First-principles data

When TiO$_{2}$ [P6$_{2}$22, hexagonal] is calculated with r²SCAN+D3(BJ) (remark: doubtful), the directional harmonic mean hole mass ⟨1/m$_{h}$*⟩⁻¹ is 1.738 m_e. As measured, TiO2 (anatase, I41/amd) has a hole mass of 0.8 m_e (298 K). We ran SCAN on InGaSe$_{2}$ [P4/mmm, tetragonal] and found that its DOS near E$_{F}$ (about ±0.2 eV) is 0.372 states/eV per atom. When Mg$_{4}$VN$_{4}$ [P$\bar{4}$3m, cubic] ((001) in-plane biaxial strain of +2.4%) is calculated with GGA-PBE, the computed bandgap energy is 0.00 eV. We ran r²SCAN on inverse trirutile Cr$_{2}$WO$_{6}$ (opposite spins on successive (100) layers) and found that its magnetic moment is 0.00 Bohr magnetons per atom. When CsCl-type ZrOs is calculated with GGA-PBEsol, the theoretical density is 13.65 g/cm3, the avg. NN distance r$_{NN}$ is 2.812 Å, the lattice constant a is 3.247 Å and the mean distance d$_{avg}$ of the 8 nearest atoms from the Os site is 2.812 Å. In experiments on it, a = 3.263 Å (diffraction). We ran HSE06@PBE on MgSiN2 [R3m] (+3% biaxial strain in the (0001) plane, other dimensions held) and found that its computed bandgap energy is 2.43 eV. When unstrained MgSiN2 (Pna21) is measured, the band gap is 5.6 eV (X-ray emission and absorption). When a 2D sheet of Ge$_{2}$SbScSe$_{5}$ is calculated with GGA-PBE (remark: doubtful), the E$_{vac}$ − E$_{VBM}$ is 4.78 eV. When ScGe2SbTe5 [P3m1] (-1.2% biaxial strain in the (0001) plane) is calculated with HSE, the computed smallest direct gap is 0.664 eV.